First-principles data

tetragonal CaZn3Al4 (space group P4/mmm) / DFT-HSE06 / volume per atom: 19.0 Å^3/atom
tetragonal MgZnCdHgSe4 (space group I-4) / PET-OMat-S (machine-learned potential) / volume per atom: 27.7 Å^3/atom
trigonal RbLiZnF6 (space group P312), uniaxial [0001] strain of -1.5% / DFT-r2SCAN / volume per atom: 15.3 Å^3/atom
orthorhombic PtTiGeSi (space group Pmn21) / optB86b-vdW / volume per atom: 16.1 Å^3/atom
Cd2Sn3O8 (space group C2/m), at 6 GPa / DFT-r2SCAN / volume per atom: 13.0 Å^3/atom
orthorhombic LiTiNO (space group Pmmn) / DFT-HSE06 / volume per atom: 9.0 Å^3/atom
cubic HfRu3B (space group Pm-3m) / SevenNet-l3i5 (machine-learned potential) / volume per atom: 13.9 Å^3/atom
tetragonal Cs2PdH2 (space group I4/mmm) / r2SCAN+SOC / volume per atom: 27.0 Å^3/atom
ZB GaAs, uniaxial [111] strain of +1.2% / PET-OMat-S+D3(BJ) (machine-learned potential) / volume per atom: 23.1 Å^3/atom [lab value: unstrained GaAs (F-43m): volume = 22.59 Å³/atom (diffraction)]
cubic IrRhCdGa (space group F-43m) / LDA+SOC / volume per atom: 14.4 Å^3/atom
hexagonal Sc2SeP (space group P63/mmc) / DFT-PBEsol / volume per atom: 19.0 Å^3/atom
tetragonal Ir5Ru3 (space group P4/mmm) / SevenNet-l3i5 (machine-learned potential) / volume per atom: 14.3 Å^3/atom
Ti4Al (space group I4/m) / DFT-HSE06 / volume per atom: 16.7 Å^3/atom
monoclinic BaCa3Ag4Sn4 (space group C2) / MACE-MPA-0 (machine-learned potential) / volume per atom: 26.7 Å^3/atom
orthorhombic MgZn2O3 (space group Pmm2) / SevenNet-l3i5 (machine-learned potential) / volume per atom: 12.3 Å^3/atom
AlB2-type BaGa2 / MS-B86bl / volume per atom: 29.0 Å^3/atom
rock-salt ZrC (space group Fm-3m), +3% biaxial strain in the (110) plane / PET-OMAD-S (machine-learned potential) / volume per atom: 13.3 Å^3/atom [lab value: unstrained ZrC (Fm-3m): volume = 12.98 Å³/atom (298 K, diffraction)]
SiO2 (space group C2) / Tersoff (force field) / volume per atom: 15.9 Å^3/atom [lab value: SiO2 (P3121): volume = 12.58 Å³/atom (diffraction)]
orthorhombic La2NiZn (space group Amm2), biaxially strained by -1.5% in the (001) plane / DFT-r2SCAN / volume per atom: 25.3 Å^3/atom
Mn2FeGa (space group F-43m), -2% biaxial strain in the (001) plane / HSE12 (remark: doubtful) / volume per atom: 15.6 Å^3/atom
NiAgAl2 (space group Fm-3m) / PET-OMat-S (machine-learned potential) / volume per atom: 14.1 Å^3/atom
CdHg3Se4 (space group I-42m) / DFT-PBEsol / volume per atom: 28.7 Å^3/atom
ScPO4 (space group P21/c) / PET-MAD-S 1.6+D3(BJ) (machine-learned potential) / volume per atom: 9.2 Å^3/atom [lab value: ScPO4 (I41/amd): volume = 10.43 Å³/atom (diffraction)]
rhombohedral InBiSe2 (space group R3m) / AM05+U / volume per atom: 28.8 Å^3/atom
tetragonal MgCd2HgTe4 (space group P-42m), under 4 GPa pressure / SG4 / volume per atom: 31.3 Å^3/atom
trigonal NiSe2 (space group P-3m1) / r2SCAN+rVV10 / volume per atom: 18.1 Å^3/atom [lab value: NiSe2 (Pa-3): volume = 17.65 Å³/atom (diffraction)]
orthorhombic AgInSb (space group Ima2) / DFT-r2SCAN / volume per atom: 23.7 Å^3/atom
AgPd2Sn (space group P4mm) / r2SCAN-L / volume per atom: 17.8 Å^3/atom
monoclinic SbN (space group C2/m) / r2SCAN+D3(BJ) / volume per atom: 30.7 Å^3/atom
TiNbGe (space group Ima2) / optB86b-vdW / volume per atom: 16.6 Å^3/atom
cubic Na2PbZnF6 (space group Fm-3m) / DFT-r2SCAN / volume per atom: 16.6 Å^3/atom
monoclinic KAuICl (space group Cm) / MS-B86bl / volume per atom: 51.7 Å^3/atom